First-principles data

- InGaO3 in R3c, (11-20) face, t_film = 10.5 Å: PBEsol ionization potential 7.05 eV
- AgTaS3 in Cmcm, (110) surface, 9.7 Å film: r²SCAN ionization potential 5.59 eV
- 2H-silver cobaltite in P63/mmc, (11-20) face, t_film = 7.1 Å: HSE06 ionization potential 5.69 eV
- In2GaPAs2 in Imm2, (010) face, t_film = 8.3 Å: PBE+D3 ionization potential 4.78 eV
- ordered chalcopyrite zinc tin diphosphide, (110) face, t_film = 4.0 Å: HSE06@PBE ionization potential 5.83 eV; vs expt.: ZnSnP2 (I-42d): ionisation energy 5.2 eV
- magnesium metavanadate in C2/m, (110) face, t_film = 9.6 Å: r²SCAN ionization potential 7.74 eV
- alpha-cristobalite-like carbon dioxide in P41212, (100) face, t_film = 8.2 Å: LDA ionization potential 9.65 eV
- ordered Sn0.5Si0.5O2 in I41/amd, (110) face, t_film = 9.3 Å: PBE+D3(BJ) ionization potential 7.87 eV
- carbon in Fd-3m, (111) face, 16.5-Å-thick slab passivated with hydrogen: PBE ionization potential 3.45 eV
- CdO in F-43m, (110) surface, 5.4 Å film: PBEsol ionization potential 5.58 eV
- Sb4Se3Te3 in Pm, sheet, 2 layers: HSE06 (remark: doubtful) ionization potential 5.43 eV
- ordered Sr0.5Ca0.5H2 in Pmn21, (100) face, t_film = 9.3 Å: optB88-vdW ionization potential 4.39 eV
- ScSnSe2I in I-4m2, (100) face, t_film = 4.5 Å: PBE ionization potential 5.73 eV
- ordered Ga0.6Al0.4As0.6Sb0.4 in R3m, (11-20) face, t_film = 6.2 Å: PBEsol ionization potential 4.97 eV
- MgCdZnO3 in P3m1, (11-20) surface, 4.7 Å film: r²SCAN ionization potential 5.56 eV
- ordered BiBrCl0.5I1.5, sheet: PBE (remark: doubtful) ionization potential 6.78 eV
- Cd3Hg3S3TeSe2 in P31m, (10-10) face, t_film = 6.4 Å: PBE ionization potential 5.66 eV
- ZrTiO4 in P21/m, (010) surface, 3.8 Å film: HSEsol ionization potential 8.70 eV
- rhombohedral antimony(III) selenide in R-3m, sheet, 1 monolayer: PBE+D4 ionization potential 5.39 eV; vs expt.: Sb2Se3 (orthorhombic, Pbnm setting, Pnma): ionisation energy 5.13 eV ((100) face, XPS valence band edge and secondary electron cut-off)
- rutile magnesium difluoride in P42/mnm, (001) face, t_film = 6.2 Å: LDA ionization potential 8.43 eV
- Li4OI2 in I4/mmm, sheet, 2-layer: HSE06@PBE ionization potential 6.67 eV
- In6PN5 in P31m, (10-10) face, t_film = 10.9 Å: PBEsol ionization potential 5.04 eV
- α-cristobalite silicon dioxide, (001) face, t_film = 8.8 Å: PBEsol ionization potential 8.15 eV; vs expt.: SiO2 (amorphous): ionisation energy 9.4 eV
- GaNbO4 in Cmmm, (010) surface, 13.4 Å film: PBEsol ionization potential 7.23 eV
- zinc-blende CuCl in F-43m, (110) surface, 5.6 Å film: HSE06 ionization potential 6.48 eV
- AlBNAs in R3m, (11-20) face, t_film = 9.8 Å: LDA ionization potential 4.92 eV
- Sc2AlN3 in P-3m1, (10-10) surface, 8.1 Å film: PBEsol ionization potential 3.96 eV
- ordered Sb2S1.5Se1.5 in Pmc21, sheet, 1 monolayer: revPBE+D3 (remark: doubtful) ionization potential 5.05 eV
- KF in Fm-3m, (110) surface, 5.6 Å film: PBEsol ionization potential 5.47 eV; vs expt.: KF (Fm-3m): ionisation energy 10.44 eV (photoelectric threshold)
- ordered Mg0.6Zn0.4O in Immm, (010) face, t_film = 4.2 Å: PBEsol ionization potential 5.22 eV
- KNa2Cl3 in Immm, (010) face, t_film = 14.8 Å: WC ionization potential 6.17 eV
- zinc-blende GaSb in F-43m, (110) surface, 8.8 Å film: PBE ionization potential 4.53 eV; vs expt.: ionisation energy 4.79 eV (single crystal, (110) face, 1x1 surface)